Computed values

MS-B86bl gives tetragonal Ti₄Mn₃Fe in I4/mmm, tetragonal an average DOS within approximately ±0.4 eV of the Fermi level of 1.099 states/eV per atom.

DFT-PBEsol predicts that In5AlP2As4 in P4mm (+2% uniaxial strain along [110], other dimensions held) has an average DOS within approximately ±0.4 eV of the Fermi level of 0.465 states/eV per atom, a strain energy of 3.600 meV atom⁻¹ and a uniaxial normal stress (compression negative) of 2.699 GPa.

TM predicts that tetragonal Zr₄ZnCd in P4/nmm, tetragonal has an average DOS within approximately ±0.4 eV of the Fermi level of 0.944 states/eV per atom.

AM05 gives Zr4Ti4CdAg3 in I4mm an average DOS within approximately ±0.4 eV of the Fermi level of 0.942 states/eV per atom.

DFT-PBEsol predicts that rhombohedral Bi₂Sn₃Sb₆ in R3m, rhombohedral (at a pressure of 2 GPa) has an average DOS within approximately ±0.4 eV of the Fermi level of 0.415 states/eV per atom.

r2SCAN+rVV10 gives NbSn4S8Se2 in P3m1 (+1.5% shear strain between [11-20] and [0001]) an average DOS within approximately ±0.4 eV of the Fermi level of 0.153 states/eV per atom, a strain energy of 0.171 meV atom⁻¹ and a shear stress τ of 0.155 GPa.

DFT-PBEsol gives monoclinic CoCu₆Al₇ in P2/m, monoclinic (under biaxial strain of +1.5% in the (001) plane) (remark: doubtful: the k-mesh, or the interpolation on it, may be too coarse) an average DOS within approximately ±0.4 eV of the Fermi level of 0.270 states/eV per atom.

optB86b-vdW predicts that cubic TiFeCoSi in F4̄3m, cubic has an average DOS within approximately ±0.4 eV of the Fermi level of 0.575 states/eV per atom, a spin polarization around the Fermi energy of 59.51 % and a largest atomic spin magnetic moment of 0.566 Bohr magnetons.

DFT-PBEsol gives tetragonal CuGa₃ in P4₂/mnm, tetragonal an average DOS within approximately ±0.4 eV of the Fermi level of 0.401 states/eV per atom.

r2SCAN-L predicts that NbCo2 in P63/mmc has an average DOS within approximately ±0.4 eV of the Fermi level of 1.429 states/eV per atom, a spin polarization around the Fermi energy of -10.30 % and a largest atomic spin magnetic moment of 1.072 Bohr magnetons.

DFT-PBEsol predicts that U3O8 in Cmmm (remark: doubtful) has an average DOS within approximately ±0.4 eV of the Fermi level of 0.905 states/eV per atom and a spin polarization around the Fermi energy of 70.02 %.

DFT-r2SCAN predicts that orthorhombic InGa₂Sb₃N₆ in Amm2, orthorhombic has an average DOS within approximately ±0.4 eV of the Fermi level of 0.150 states/eV per atom.

rSCAN gives rhombohedral Ge₅Te₆ in R3̄m, rhombohedral an average DOS within approximately ±0.4 eV of the Fermi level of 0.457 states/eV per atom.

optB88-vdW gives cubic Au₂ZnGa₃ in Pn3̄m, cubic (remark: doubtful) an average DOS within approximately ±0.4 eV of the Fermi level of 0.347 states/eV per atom.

DFT-PBEsol gives SrMoO3 in Imma an average DOS within approximately ±0.4 eV of the Fermi level of 0.364 states/eV per atom.

DFT-r2SCAN gives orthorhombic Al₈SiCN₄S₂ in Amm2, orthorhombic (-4.5% axial strain in the [100] direction) an average DOS within approximately ±0.4 eV of the Fermi level of 0.100 states/eV per atom, a strain energy of 16.41 meV atom⁻¹ and a uniaxial normal stress (compression negative) of -7.689 GPa.

DFT-r2SCAN gives Ru5NiSi6 in C2/m an average DOS within approximately ±0.4 eV of the Fermi level of 0.416 states/eV per atom.

DFT-r2SCAN gives tetragonal spinel ZnV₂O₄ (under biaxial strain of +3% in the (100) plane) an average DOS within approximately ±0.4 eV of the Fermi level of 0.418 states/eV per atom and a largest atomic spin magnetic moment of 1.776 Bohr magnetons. Experiment gives unstrained ZnV2O4 (I41/amd) an ordered moment of 0.65 μB (for V, 1.8 K, neutron powder diffraction).

DFT-r2SCAN gives rhombohedral C₆Ge₃Si₅ in R3m, rhombohedral an average DOS within approximately ±0.4 eV of the Fermi level of 0.228 states/eV per atom.

DFT (LDA) gives trigonal MoZrSeTe₃ in P3m1, trigonal an average DOS within approximately ±0.4 eV of the Fermi level of 0.358 states/eV per atom.

mBEEF predicts that trigonal TaHf₇N₄ in P3m1, trigonal has an average DOS within approximately ±0.4 eV of the Fermi level of 0.539 states/eV per atom.

r2SCAN+D3(BJ) gives Pt3TaTeSe7 in Pm an average DOS within approximately ±0.4 eV of the Fermi level of 0.353 states/eV per atom.

MVS gives orthorhombic Au₆Sn₂Bi₃Sb in Amm2, orthorhombic an average DOS within approximately ±0.4 eV of the Fermi level of 0.421 states/eV per atom.

DFT-r2SCAN predicts that tetragonal CoGa₃ in P4₂/mnm, tetragonal has an average DOS within approximately ±0.4 eV of the Fermi level of 0.332 states/eV per atom.